Q: What does r²SCANh give for Ag2SiS3 [Cc] (at 4 GPa)?
A: The theoretical smallest direct gap is 2.798 eV.

Task: estimate the r²SCAN+rVV10 result for GaLaRh [C2/m].
Answer: volume 21.1 Å³ per atom

Task: estimate the BLYP result for CsKRb₂S₂ [P4̄m2].
Answer: bulk modulus 14 GPa

Task: estimate the HSE result for OS₃Si₂ [C2] (+1% biaxial strain in the (010) plane).
Answer: theoretical smallest direct gap 4.507 eV, energy relative to the unstrained cell 1.138 meV/atom and mean in-plane stress, positive in tension 0.860 GPa

Task: estimate the HSE result for BaHfS3 [C2/m].
Answer: mean electron effective mass 0.37 electron masses

Task: estimate the r²SCAN+D3(BJ)-ATM result for AgAlCdSe₃ [Cm].
Answer: volume 25.7 Å³ per atom

Task: estimate the optB88-vdW result for Sc2Zn4AlGa3 [C222].
Answer: density of states within about 0.2 eV of the Fermi level 0.260 states/eV per atom

Q: What does r²SCAN+rVV10 give for F₆MoNaTl₂ [Fm3̄m]?
A: The volume is 15.5 Å³ per atom.
Measurements on F6MoNaTl2 (Fm-3m) find a volume of 16.17 Å³/atom (diffraction).

Task: estimate the HSE12 result for AlInN₃Sc [P3m1] (-2.25% uniaxial strain along [1-100], other dimensions held).
Answer: theoretical band gap 3.17 eV

Task: estimate the r²SCAN result for CuNiO₂ [C2/m] (remark: doubtful).
Answer: shortest distance from Cu to its first shell of neighbours 1.965 Å and longest distance from Cu to its first shell of neighbours 1.965 Å

Task: estimate the r²SCAN result for AgAl₂Ru₃Ti₂ [P4/mmm].
Answer: volume 14.5 Å³ per atom

Q: What does r²SCAN give for YZr4O9 [P1] (at 5 GPa)?
A: The theoretical band gap is 0.00 eV.

Task: estimate the HSE result for InKSTe [Cc].
Answer: lowest optical phonon at the zone centre (negative if imaginary) 39.21 cm⁻¹

Task: estimate the GGA-PBEsol result for Mg2ZnCdTe4 [Pm] (+2.4% biaxial strain in the (001) plane, other dimensions held) (remark: doubtful).
Answer: mean electronic relative permittivity 7.062 and long-wavelength refractive index (mean over directions) 2.658

Q: What does r²SCAN give for MgPt2Al [P4/mmm]?
A: The elastic constant C33 is 226.7 GPa, the elastic constant C44 is 91.76 GPa, the Poisson's ratio (Hill average) is 0.311, the longitudinal speed of sound in a polycrystal is 4.722 km/s, the transverse speed of sound in a polycrystal is 2.475 km/s and the elastic Debye temperature is 336.1 K.

Task: estimate the SevenNet-0 (machine-learned potential) result for Al₂BaPt₂ [I4/mmm] (remark: without LO-TO splitting).
Answer: highest zone-center phonon frequency 264 cm⁻¹

Q: What does GGA-PBEsol give for Rh₂W [Immm]?
A: The transverse speed of sound in a polycrystal is 3.065 km/s and the elastic Debye temperature is 421.5 K.

Task: estimate the GGA-PBEsol result for CdS₂Sn [P4/mmm].
Answer: density of states within about 0.2 eV of the Fermi level 0.180 states/eV per atom and mean Fermi velocity 7.419 10⁵ m/s

Task: estimate the LDA result for Ga2PSb [P-4m2].
Answer: volume 23.6 Å³ per atom

Q: What does r²SCAN give for Cd₆HfO₈ [Fm3̄m] (remark: doubtful)?
A: The mean electronic relative permittivity is 4.945 and the long-wavelength refractive index (mean over directions) is 2.224.

Task: estimate the GGA-PBEsol result for magnesium metavanadate (MgV₂O₆) [C2/m] (remark: doubtful: this method may have relaxed the cell to another structure than the given one).
Answer: lowest optical phonon at the zone centre (negative if imaginary) 90.28 cm⁻¹ and mean electronic relative permittivity 4.098

Task: estimate the LDA result for AlGa₃P₂Sb₂ [R3m] (+2.4% uniaxial strain along [11-20]).
Answer: lowest optical phonon at the zone centre (negative if imaginary) 41.27 cm⁻¹

Task: estimate the mBJ result for RbSnP [R3m] (remark: doubtful).
Answer: mean electron effective mass 0.44 electron masses

Task: estimate the r²SCAN+D3(BJ)-ATM result for As₂Ca₄ClI [R3̄m].
Answer: volume 28.2 Å³ per atom

Task: estimate the AM05 result for PdSiTi [P6₃mc].
Answer: formation energy -0.81 eV per atom

Task: estimate the GGA-PBEsol result for zinc tin diphosphide (ZnSnP₂) [P4̄m2] (at 8 GPa).
Answer: volume 20.4 Å³ per atom

Q: What does BEEF-vdW give for AgCuLa₂ [Fm3̄m]?
A: The bulk modulus is 50 GPa.

Task: estimate the PET-MAD-S 1.6+D3(BJ) (machine-learned potential) result for GeIn₄Sb₂Te [I4̄2m] (remark: without LO-TO splitting).
Answer: highest zone-center phonon frequency 231 cm⁻¹

Task: estimate the GGA-PBEsol result for CuSr₂ [Fm3̄m] (on the lattice of Sr2Rh).
Answer: mean Fermi velocity 3.769 10⁵ m/s, Drude plasma energy (mean over directions) 3.790 eV and resistivity times mean free path, ρλ (mean over directions) 13.99 10⁻¹⁶ Ω m²

Task: estimate the r²SCAN+D3(BJ) result for Hf₃O₈Zr [P1].
Answer: mean electronic relative permittivity 4.620 and long-wavelength refractive index (mean over directions) 2.149

Task: estimate the GGA-PBEsol result for LiGaSi [P63/mmc] (remark: without LO-TO splitting).
Answer: highest zone-center phonon frequency 415 cm⁻¹

Task: estimate the vdW-DF-C09 result for In2NSb [R3m].
Answer: volume 24.3 Å³ per atom